PBE run on cubic ZrN (remark: doubtful) finished: Fermi-surface average of v_F = 10.11 10⁵ m/s
PBEsol run on SnSSe [R3m], -1.6% uniaxial strain along [1-100] finished: ⟨ε_⊥⟩ = 0.389 %
PET-MAD-S 1.6 (machine-learned potential) run on ordered In0.4Ga0.4Al0.2As [Imm2], +3.6% biaxial strain parallel to (001), zero out-of-plane strain finished: ΔE vs. the undeformed cell = 25.61 meV per atom, mean biaxial stress (tension positive) = 4.242 GPa
PBEsol run on PbHgTe2 [R-3m] finished: D_calc = 9.155 g/cm^3, mean nearest-neighbor separation = 3.077 angstrom, unit-cell edge length a = 4.416 angstrom, c-axis lattice parameter = 21.36 angstrom, average nearest-neighbor distance at the 6-coordinate Hg site = 3.043 angstrom
PBE+U run on FeNiMn4O8 [P1] finished: net spin moment = 0.7 μ_B/atom
r2SCAN run on rhombohedral Sb, uniaxial [11-20] strain of +1% finished: ΔE vs. the undeformed cell = 0.626 meV per atom, σ (uniaxial, tension positive) = 0.613 GPa
LDA run on GeY2S4 [I-4m2] finished: harmonic mean of the directional hole effective masses = 0.457 m_0
MACE-MPA-0 (machine-learned potential) run on KYHf2O6 [P4/mmm] finished: incompressibility = 167 GPa
PET-MAD-S 1.6 (machine-learned potential) run on ordered Sn0.2Si0.8C [R3m], pressure: 9 GPa finished: frequency of the lowest Γ-point optical mode (negative values denote imaginary frequencies) = 99.95 1/cm
SevenNet-l3i5 (machine-learned potential) run on LaLuO2S [P3m1], ε_biax = -0.75% in the (0001) plane finished: atomic volume = 21 Å^3/atom
PET-OMat-S (machine-learned potential) run on InBPAs [Ima2] finished: formation energy per atom = 0.1 eV/atom
AM05 run on 2H-CuAlO2 [P63/mmc] finished: atomic volume = 10 Å^3/atom; vs expt.: volume = 9.99 Å³/atom (diffraction)